Formula & Symmetry & System & measured & Theory & Remark & Highest optical phonon frequency at Γ [cm-1] \\
\hline
MoNbS$_{4}$ & No. 187 & biaxial ε$_{∥}$ = +1%, (0001) plane & - & GFN1-xTB (tight binding) & without LO-TO splitting & 392 \\
rock-salt TiN & Fm-3m & +1% uniaxial strain along [111] & - & GFN1-xTB (tight binding) & without LO-TO splitting & 279 \\
Ni$_{2}$PdCo$_{2}$ & No. 166 & - & - & SevenNet-l3i5 (machine-learned potential) & without LO-TO splitting & 322 \\
2H-AlN & - & [11$\bar{2}$0] axis strained by +3%, remaining dimensions unchanged & AlN (F-43m): highest zone-centre phonon 646 cm⁻¹ (film, infrared spectroscopic ellipsometry) & DFT (PBEsol) & without LO-TO splitting & 695 \\
Cu$_{2}$Au & No. 227 & - & - & DFT (PBEsol) & without LO-TO splitting & 347 \\
rocksalt BaS & No. 225 & - & highest zone-centre phonon 150 cm⁻¹ (infrared reflection TO mode) & DFT (r2SCAN) & without LO-TO splitting & 148 \\
PtNi$_{4}$Ge$_{3}$ & No. 6 & - & - & PET-OMat-S (machine-learned potential) & without LO-TO splitting & 295 \\
hcp Co & - & biaxial ε$_{∥}$ = -1.5%, (0001) plane & - & SevenNet-l3i5 (machine-learned potential) & without LO-TO splitting & 237 \\
PbK$_{4}$CTe & No. 160 & - & - & PET-OMat-S+D3(BJ) (machine-learned potential) & without LO-TO splitting & 625 \\
NbN & No. 194 & with the lattice vectors of HfN & - & PET-MAD-S 1.6 (machine-learned potential) & without LO-TO splitting & 658 \\
BN & - & nanosheet & - & DFT (PBE) & without LO-TO splitting & 1341 \\
ZrAl$_{2}$BaSe$_{6}$ & No. 121 & - & - & SevenNet-l3i5 (machine-learned potential) & without LO-TO splitting & 273 \\